DFT results

1. orthorhombic Co3FeGe (Cmcm, No. 63): DFT-r2SCAN atomic volume 11.5 Å^3/atom
2. rhombohedral Al3PtWNb (R3m, No. 160): MACE-MPA-0 (machine-learned potential) atomic volume 14.9 Å^3/atom
3. triclinic Al2Ga6N3As5 (P1, No. 1), carbon substitutional on nitrogen (C_N) (site 2 of 3), 1 in 6: DFT-r2SCAN length of lattice vector a 3.625 Å, lattice parameter b 6.462 Å, c-axis length 12.29 Å, average bond length at the dopant site (4 nearest neighbors) 2.009 Å, relative variation of the volume per atom 0.340 %
4. rhombohedral Ga4PtRu3 (R-3m, No. 166), (10-10) facet, 3.7 Å film: r2SCAN+D3(BJ) density of states within about 0.2 eV of the Fermi energy 0.560 states/eV per atom
5. monoclinic Bi3SbO2S4 (Cm, No. 8): MACE-MPA-0 (machine-learned potential) (remark: doubtful: it relaxed to a cell whose proportions differ from the given one's by over 8%) θD from elastic constants 182.9 K
6. Zr3AlS (Cmcm), neutral S-on-Al antisite, 30-atom cell: DFT-r2SCAN average outward displacement of the defect's nearest neighbors -0.089 Å, maximum host-atom displacement Δr_max 0.191 Å
7. WRh3 (P63/mmc), Sr substituting for Rh, 16.7% Sr: DFT-HSE06 density of states within about 0.4 eV of the Fermi energy 0.429 states/eV per atom
8. monoclinic Mn2GeBr6 (C2/m, No. 12), iron substitutional on manganese (Fe_Mn), 1 in 8: revM06 total spin magnetic moment of the cell 39 μ_B, largest local spin magnetic moment μ_spin 4.609 μ_B
9. monoclinic PtVSe4 (C2/m, No. 12), 2D sheet, 2 layers: rVV10 magnetic moment 0.16 μB/atom
10. tetragonal ZnAgMg2Ba (I4mm, No. 107): DFT-PBEsol bulk elastic modulus 38 GPa
11. ZrTaW4 (P63mc): PET-OMat-S (machine-learned potential) formation energy per atom -0.02 eV/atom
12. tetragonal GaRu4Ti5 (P4/mmm, No. 123), neutral ruthenium on the gallium site (Ru_Ga), 40-atom cell: r2SCAN+rVV10 density of states within about 0.4 eV of the Fermi energy 0.421 states/eV per atom
13. monoclinic Ge2BiSb3Te8 (Cm, No. 8): DFT-r2SCAN theoretical maximum gap around the Fermi energy 0.259 eV, theoretical energy gap between occupied and unoccupied states 0.259 eV
14. orthorhombic Cu2SiS3 (Cmc21, No. 36), iron substitutional on silicon (Fe_Si), 1 in 6: DFT-HSE06 theoretical maximum gap around the Fermi energy 1.182 eV, theoretical energy gap between occupied and unoccupied states 0.000 eV, total spin magnetic moment of the cell 4 μ_B, largest local spin magnetic moment μ_spin 3.729 μ_B; vs measured: undoped Cu2SiS3 (Cc): band gap = 2.56 eV (powder)
15. TaN (P-62m), Li substituting for Ta (6-fold site), 1 in 18: DFT-HSE06 substitution energy 2.11 eV
16. trigonal Al3Ru6NbTi2 (P-3m1, No. 164): optPBE-vdW (remark: doubtful: it includes the strain energy of another functional's geometry) formation energy per atom -0.72 eV/atom
17. monoclinic ordered Mg0.5Cd0.25Hg0.25Se (Cm, No. 8): DFT-HSE06 directionally averaged hole effective mass (harmonic mean) 0.404 m_0, MgCdSe2–MgHgSe2 mixing energy (Cm endmembers as reference) 0.402 meV atom⁻¹
18. monoclinic ordered NaCl0.8Br0.2 (C2/m, No. 12), (110) facet, 3.8 Å film: r2SCAN+D4 electron affinity (EA) 1.95 eV
19. tetragonal Li4SO (P4/mmm, No. 123): optB88-vdW (remark: doubtful: the cell and its end members may not have kept one structure) Li2S–Li2O mixing energy (Fm-3m endmembers as reference) 121.1 meV atom⁻¹
20. monoclinic Zn2Pt7Sr3 (C2/m, No. 12), gallium substitutional on zinc (Ga_Zn), 1 in 6: DFT-PBEsol substitution energy -0.49 eV
21. monoclinic Sn3S2Se4 (C2/m, No. 12), 2D sheet, 1 layer: DFT (LDA) ionisation energy 6.20 eV
22. orthorhombic ordered Ta7Mo0.5W0.5 (Cmmm, No. 65): EAM (force field) atomic volume 17.7 Å^3/atom
23. tetragonal Co4MnGe6 (I-42m, No. 121): PET-OMat-S (machine-learned potential) (remark: without LO-TO splitting) maximum zone-center phonon frequency (no LO-TO splitting) 338 cm⁻¹
24. tetragonal AlHg2LiSe4 (I-4, No. 82), neutral mercury on the lithium site (Hg_Li), 40-atom cell: DFT-HSE06 theoretical maximum gap around the Fermi energy 1.589 eV, theoretical energy gap between occupied and unoccupied states 0.000 eV